| compound | space group | functional | remark | calculated band gap [eV] | measured |
|---|---|---|---|---|---|
| Ag2SiS3 | C2/c | HSE06 | - | 2.05 | - |
| K$_2$BiUO$_6$ | P4/m, #83 | HSE06 | - | 1.92 | - |
| SrCrF5 | P212121 | HSE06 | - | 5.81 | - |
| C$_{10}$H$_5$Cl$_2$NO$_2$ | P-1, #2 | HSE06 | - | 3.70 | - |
| Ni$_3$TeO$_6$ | R-3, #148 | HSE06 | - | 3.77 | Ni3TeO6 (R3): band gap = 2.6 eV (single crystal, optical transmittance) |
| InTi$_3$S$_6$ | R-3, #148 | r2SCAN | - | 0.00 | - |
| BaLuCuFeO$_5$ | P4mm, #99 | HSE06 | - | 2.74 | - |
| C$_{12}$H$_{25}$Cl$_3$CuN$_4$ | R3, #146 | HSE06 | - | 3.01 | - |
| Ag(BF$_4$)F | C2/c, #15 | HSE06 | - | 2.97 | - |
| K3GdP2S8 | P21 | r²SCAN+rVV10 | - | 2.27 | - |
| Zn$_3$(PO$_4$)$_2$·H$_2$O | P2$_1$/c, #14 | r2SCAN | - | 4.13 | - |
| C$_8$H$_{26}$Br$_6$O$_4$S$_4$Te | P-1, #2 | r²SCAN+rVV10 | - | 2.88 | - |
| Tl3PmSb2S6 | C2/m | HSE06 | 4f levels left out | 1.32 | - |
| ErOF | R-3m | HSE06 | 4f levels left out | 6.87 | - |
| C$_6$H$_9$N$_3$S | P-1, #2 | r²SCAN+rVV10 | - | 2.87 | - |
| Rb2CrPu3O12 | C2/m | HSE06 | - | 1.93 | - |
| CaSnBi$_2$ | P4/mmm, #123 | HSE06 | - | 0.00 | - |
| Na2ZnCl4 | Pnma | HSE06 | - | 6.14 | - |
| AgTi$_4$Se$_8$ | F-43m, #216 | r2SCAN | - | 0.00 | - |
| Li$_4$CuNBr$_2$ | Immm, #71 | HSE06 | - | 2.43 | - |
| ordered AgTe$_{0.5}$S$_{0.5}$ | Cmc2$_1$, #36 | HSE06 | - | 0.00 | - |
| Sr$_4$Cu$_2$Al$_3$ | C2/m, #12 | r2SCAN | - | 0.00 | - |
| K4SrBr6 | R-3c | HSE06 | - | 5.47 | - |
| La2SnBr8 | C2/m | HSE06 | - | 3.20 | - |